We ran DFT (r2SCAN) on RhMg4LiF12 (I41md) and found that its energy of formation is -3.3 eV/atom.

When RhY2Se (R-3m) is calculated with DFT (r2SCAN), the shear modulus is 36 GPa and the Young's modulus is 94 GPa.

We ran hybrid DFT (HSE06) on V5Sc2O8 (Immm) and found that its computed band gap is 2.6 eV.

When Mg2ZnBeTe4 (I-4) is calculated with hybrid DFT (HSE06), the computed band gap is 3.1 eV.

When W2Ti3C4N (P63mc) is calculated with DFT (r2SCAN), the energy of formation is -0.9 eV/atom.

We ran hybrid DFT (HSE06) on AlMg2SrN3 (Pnnm) and found that its computed band gap is 3.0 eV.

When a (110) slab of LaAs3O9 (C2221) is calculated with DFT (r2SCAN), the surface energy is 0.5 J/m2.

When AlBeZnHgCuTe5 (C2) is calculated with r2SCAN+rVV10, the net moment is 0.0 μB/atom.

When LiBaF3 (lithium barium fluoride) (Pm-3m) is calculated with DD-r2SCANH with spin-orbit coupling, the computed band gap is 11.5 eV. Measurements on it find an optical gap of 10.08 eV (single crystal, VUV absorption edge).

We ran r2SCAN+U on V2TiO7 (Pa-3) and found that its volume is 16 Å³/atom.

When the (110) surface of Cs3TeF (Pm-3m) is calculated with band alignment in G0W0 (on r2SCAN's bands), the ionisation energy by G0W0 at the most stable face is 3.44 eV and the electron affinity by G0W0 is -0.74 eV.

When a (110) slab of PtMg3 (Pm-3m) is calculated with DFT (r2SCAN), the work function is 3.2 eV.

When BaSiB2O6 (R-3c) is calculated with DFT (r2SCAN), the net moment is 0.0 μB/atom.

We ran optB86b-vdW on BiO(NO3) (bismuthyl nitrate) (P21/m) and found that its net moment is 0.0 μB/atom.

When the (011) surface of alpha'-Sr2SiO4 (Pnma) is calculated with DFT (r2SCAN), the surface energy is 0.9 J/m2.

We ran DFT (r2SCAN) on Sn3GeO8 (P21/c) and found that its bulk modulus is 216 GPa.

When Sn8Zn8Cu16OTe7Se24 (P1) is calculated with HSEsol, the energy of formation is -0.5 eV/atom.

We ran DFT (r2SCAN) on a (110) slab of LaLi3As2 (Pmn21) and found that its surface energy is 0.6 J/m2.

When Be2SiC2 (P-4m2) is calculated with DFT (r2SCAN), the net moment is 0.0 μB/atom.

When ReMoCsO7 (Cc) is calculated with r2SCAN+U+rVV10, the energy of formation is -2.0 eV/atom.

When W2SeS3 (Cmce) is calculated with hybrid DFT (HSE06), the computed band gap is 1.5 eV.

We ran DFT (r2SCAN) on β-zinc oxalate and found that its shear modulus is 35 GPa and its Young's modulus is 87 GPa.

When CoRb5Se4 (Cmc21) is calculated with r2SCAN+rVV10, the energy of formation is -1.0 eV/atom.

When Li3TiTaSi2O10 (Cmme) is calculated with DFT (PBEsol), the bulk modulus is 109 GPa.

We ran DFT (r2SCAN) on Hf2PbCs2O6 (P21) and found that its volume is 19 Å³/atom.

When ThP2O7 (P-1) is calculated with HSEsol, the volume is 17 Å³/atom.

When HfGeSe3 (Pnma) is calculated with r2SCAN+rVV10, the net moment is 0.0 μB/atom.

We ran DFT (r2SCAN) on Ti6Rh4N5 (P-3m1) (spin polarisation off) and found that its density is 7.59 g/cm³, its cohesive energy is 6.25 eV/atom and its states at Fermi level is 0.637 per eV per atom.

We ran PET-MAD corrected by r2SCAN+U, by classical dynamics on BiLaO3 (P-43m) (element: O, temperature: 1200, vacancies: 2) and found that its log10 of O's tracer diffusion coefficient (or its upper limit) at 1200 K with 2% of its sites empty, in dynamics under a potential corrected by DFT is -5.87 cm²/s, its log ionic conductivity of O (or its upper limit) at 1200 K with 2% of its sites empty is -0.41 log₁₀ of S/cm and its activation energy of O's diffusion with 2% of its sites empty, in dynamics under a potential corrected by DFT is 0.89 eV.

We ran r2SCAN+U+rVV10 on Fe2Cr3O12 (R-3) and found that its bulk modulus is 29 GPa.

We ran r2SCAN+rVV10 on In2PtLi (Fm-3m) and found that its density is 10.38 g/cm³, its energy above competing phases is 13 meV/atom, its cohesive energy is 3.85 eV/atom and its states at Fermi level is 0.22 per eV per atom.

We ran DFT (r2SCAN) on ThMn12-type Fe12Y (I4/mmm) and found that its energy of formation is 0.0 eV/atom.